Simulation summary

| Compound | Symmetry | Case | Functional | Remark | Computed band gap [eV] | expt. |
|---|---|---|---|---|---|---|
| Ta3Nb3CN2 | P3m1 | - | DFT-r2SCAN | - | 0.00 | - |
| Mn3Co4Ge | #139 | ε_biax = +0.8% in the (100) plane | DFT-HSE06 | - | 0.00 | - |
| GaAl3As3Sb | #160 | - | DFT-HSE06 | - | 1.28 | - |
| ScInSe2 | R-3m | - | M06-2X | - | 2.37 | - |
| Ga2Al2AsBi3 | #156 | - | DFT-HSE06 | - | 0.00 | - |
| PbCd3S4 | Cm | +3% biaxial strain in the (100) plane | GLLB-SC | - | 1.76 | - |
| ordered HgAs1.5P0.5 | #7 | - | DFT-HSE06 | - | 1.07 | - |
| LiAgPb2I6 | #146 | 6 GPa | DFT (LDA) | - | 2.16 | - |
| ordered In0.2Ga0.8N | #160 | - | HISS | - | 2.56 | In0.2Ga0.8N (alloy, P63mc): band gap 2.58 eV (film, 51 nm, band-edge photoluminescence peak) |
| BeCd3O4 | I-42m | on the lattice of BeZn3O4 | DFT-r2SCAN | - | 0.84 | - |
| D019 MoCo3 | - | - | PBEsol+SOC | - | 0.00 | - |
| InAl2NP2 | #119 | - | DFT-HSE06 | - | 1.06 | - |
| CsRbV2As4 | #216 | - | DFT-PBEsol | - | 0.00 | - |
| rhombohedral LaCuO3 | - | -1.2% [11-20] uniaxial strain | DFT-HSE06 | doubtful: the cells may differ in a second way, such as a distortion that only some of them made, so their differences needn't come from the stated change | 0.54 | - |
| ordered BaS0.2Se0.8 | #71 | +0.8% [010] uniaxial strain | DFT-HSE06 | - | 2.86 | - |
| Nb3Ag2 | Fmmm | - | DFT-HSE06 | - | 0.00 | - |
| MgCd2HgS4 | Pm | +2.4% uniaxial strain along [001] | MS-PBEl | - | 1.36 | - |
| SrCaO2 | R-3m | -3% biaxial strain in the (11-20) plane | DFT-HSE06 | - | 4.81 | - |
| HfTi4MoN6 | #123 | - | HISS | - | 0.00 | - |
| RbYS2 | #166 | - | DFT-PBEsol | - | 2.15 | RbYS2 (R-3m): band gap 4.04 eV (doped, band edge in photoluminescence excitation) |
| ordered Mg0.5Zn0.5O | #166 | -0.8% [0001] uniaxial strain | DFT-HSE06 | - | 4.11 | Mg0.5Zn0.5O (alloy): band gap 4.5 eV (film, metastable solid solution) |
| La2LuO3 | #164 | - | DFT-HSE06 | - | 0.00 | - |
| TlAuI2 | C2/m | - | DFT-HSE06 | - | 2.41 | - |
| Ti2ZnGa3 | R-3m | on the lattice of Zr2ZnGa3 | r²SCAN+SOC | - | 0.00 | - |